crystal & symmetry & system & method & remark & result & expt. \\
\hline
TiZrCaPbO6 & I-4, #82 & - & DFT (r2SCAN) & doubtful: the cell and its end members may not have kept one structure & alloy formation enthalpy from the I-42m parent compounds PbCaTi2O6 and PbCaZr2O6 4.513 meV per atom & - \\
PbHgSe2 & R3m & - & DFT (LDA) & - & V/N 30 A^3/atom & - \\
Al3NPSb & Cm, #8 & neutral P self-interstitial (P_i), 36-atom cell & DFT (r2SCAN) & - & maximum atomic displacement in the host lattice 1.073 Å & - \\
4H-tin disulfide & P63mc, #186 & two-dimensional (2D) nanosheet, 2 layers & DFT (LDA) & - & E_vac − E_VBM 6.9 eV & SnS2 (P-3m1): ionisation energy = 6.44 eV (single crystal, 300 K, slight surface contamination, possible band bending, XPS) \\
NaLiTaNbS6 & R3 & - & DFT (PBE) & doubtful: the cell and its end members may not have kept one structure & alloy formation enthalpy from the R3 parent compounds Li2TaNbS6 and Na2TaNbS6 10.51 meV per atom & - \\
ordered WS0.5Se1.5 & P3m1, #156 & neutral Se vacancy (V_Se) (site 2 of 3), 24-atom cell & PBE+D3(BJ) & - & mean radial displacement of the defect's first coordination shell (positive outward) -0.065 Å; maximum atomic displacement in the host lattice 0.079 Å & - \\
O'3-sodium nickel oxide & C2/m, #12 & - & optB88-vdW & - & electronic density of states near the Fermi level (within about 0.2 eV) 0.173 states/eV per atom; avg. Fermi velocity vF 1.333 10⁵ m/s; largest atomic spin magnetic moment 0.723 μB & ordered moment = 1 μB (monoclinic Jahn-Teller distorted layered structure, powder, for Ni, neutron diffraction) \\
RuS2 (ruthenium disulfide) & Pnnm, #58 & (100)-oriented surface, 11.3 Å film & DFT (PBEsol) & - & ⟨dNN⟩ 2.219 Å; slab thickness between the outermost nuclei 10.67 Å; minimum interatomic distance 2.105 Å & - \\
SrGe2 (strontium digermanide) & P-3m1, #164 & (11-20)-oriented surface, 10.3 Å film & hybrid DFT (HSE06) & doubtful: the k-mesh, or the interpolation on it, may be too coarse & work function φ 3.6 eV & - \\
RuCo5 & C2/m & (100) surface, 6.1 Å film & DFT (PBEsol) & - & ⟨dNN⟩ 2.459 Å; slab thickness between the outermost nuclei 4.101 Å; minimum interatomic distance 2.452 Å & - \\
hexagonal NiSe & P63/mmc & (10-10) surface, 15.8 Å film & DFT (PBEsol) & - & electronic density of states near the Fermi level (within about 0.2 eV) 0.668 states/eV per atom & - \\
Mn2CsP2 & I4/mmm, #139 & (101)-oriented surface, 3.7 Å film & DFT (LDA) & doubtful & electronic density of states near the Fermi level (within about 0.2 eV) 0.574 states/eV per atom; spin polarization near the Fermi level -31.52 % & - \\